Calculated properties

Calculations on stannite Cu2MnSnSe4 (I-42m) with GGA-PBE yield a net magnetic moment of 0.59 μB per atom. With GGA-PBEsol, we obtain for FeCo (Pm-3m) (under uniaxial strain of -1% in the [111] direction) a net magnetic moment of 2.21 μB per atom. In the lab, unstrained FeCo (CuZn type, Pm-3m) shows a saturation moment per atom of 2.35 μB (0 K, ordered state). With GGA-PBE, we obtain for Cd2RhMn (Fm-3m) (external pressure of 1.5 GPa) a net magnetic moment of 0.91 μB per atom. Calculations on NiPd2Co (Pmm2) with r²SCAN yield a net magnetic moment of 0.86 μB per atom. With LAK, we obtain for MnLi2N2 (P-3m1) (under uniaxial strain of -1.5% in the [1-100] direction) a net magnetic moment of 0.60 μB per atom. Calculations on Fe2SrGeO6 (P4/mmm) (external pressure of 2 GPa) with GGA-PBEsol yield a net magnetic moment of 0.63 μB per atom. Calculations on rhombohedral FeBiO3 (R3c) (under uniaxial strain of -3% in the [1-100] direction) with GGA-PBEsol yield a net magnetic moment of 0.00 μB per atom. Experimentally, FeBiO3 (perovskite) has a saturation moment per atom of 0.01 μB (in a saturating field, 5 K, weak ferromagnetism of canted antiferromagnet, epitaxial film, SQUID magnetometry). Calculations on VWO4 (Cmmm) (under uniaxial strain of -3% in the [100] direction) with GGA-PBE yield a net magnetic moment of 0.00 μB per atom. Calculations on WVO5 (Pmn2_1) with GGA-PBEsol yield a net magnetic moment of 0.11 μB per atom. With GGA-PBE, we obtain for La2FeAlO6 (P4/mmm) (at 20 GPa) (remark: doubtful) a net magnetic moment of 0.22 μB per atom. With GGA-PBEsol, we obtain for L12 FePd3 a net magnetic moment of 1.08 μB per atom. When FePd3 (Pm-3m) is measured, the saturation moment per atom is 1.147 μB (experimental moment per unit cell). With r²SCAN, we obtain for Co7Mn (P4/mmm) a net magnetic moment of 1.92 μB per atom.